Simulation summary

At the PET-OMat-S (machine-learned potential) level, Pb3SnRu2O9 (P4/mmm) (-2% (100) biaxial strain) shows a ΔE vs. the undeformed cell of 8.678 meV/atom and a ⟨σ_∥⟩ (tension positive) of -5.417 GPa.
According to PET-OMAD-S (machine-learned potential), Ca2ZnH6 (I4/mmm) has a Voigt–Reuss–Hill shear modulus of 35.15 GPa, a Young's modulus (Voigt–Reuss–Hill average) of 85.87 GPa, an elastic stiffness c11 of 120.9 GPa, an elastic stiffness c12 of 3.45 GPa, an elastic stiffness c13 of 34.04 GPa and an elastic stiffness c33 of 78.36 GPa.
At the PBEsol level, BiNb2SbS4 (P-3m1) (-1% (0001) biaxial strain) shows a DOS within ~0.2 eV of E_F of 0.256 states/eV per atom.
According to PBEsol, AgZn2InSe4 (I-42m) (pressurized to 0.5 GPa) has a CBM effective mass of 0.04 mₑ.
According to revPBE, Ta3NbC4 (Pm-3m) (remark: doubtful) has a DOS within ~0.2 eV of E_F of 0.342 states/eV per atom.
According to r²SCAN, GaInBN3 (P3m1) has a CBM effective mass of 0.18 mₑ.
According to LDA, K5Sr2As3 (I4/mmm) has a computed band-gap energy of 0.33 eV.
At the PBEsol level, HfWO4 (C2/m) shows a DOS within ~0.4 eV of E_F of 0.313 states/eV per atom.
According to PBE, AuIn2 (P-3m1) has an elastic stiffness c13 of 47.05 GPa, an elastic stiffness c33 of 92.58 GPa, an elastic stiffness c44 of 18.71 GPa, a Poisson's ratio (Hill) of 0.376, a longitudinal wave speed c_L in a polycrystal of 2.533 km s⁻¹ and a polycrystalline shear wave velocity of 1.131 km s⁻¹.
At the PET-OMat-S (machine-learned potential) level, SnGe4Pb (P3m1) shows a Voigt–Reuss–Hill shear modulus of 24.69 GPa, a Young's modulus (Voigt–Reuss–Hill average) of 62.41 GPa, an elastic stiffness c11 of 80.10 GPa, an elastic stiffness c12 of 28.58 GPa, an elastic stiffness c13 of 22.41 GPa and an elastic stiffness c33 of 89.22 GPa.
At the MACE-MPA-0 (machine-learned potential) level, HgAs2O6 (P-31m) shows a mean atomic volume of 12.1 Å3/atom. Experiment gives it a volume of 11.28 Å³/atom (293 K, diffraction).
According to PBEsol, BiRuFe2O6 (R3) (+1% (0001) biaxial strain) (remark: doubtful) has a cell length a of 5.337 Å, a cell parameter along the c axis of 13.80 Å, a ρ_calc of 7.577 g/cm^3, a nearest-neighbor distance averaged over all atoms of 1.982 Å, a shortest Fe–neighbor distance in the first coordination shell of 1.928 Å and a maximum first-shell bond length around iron of 2.155 Å.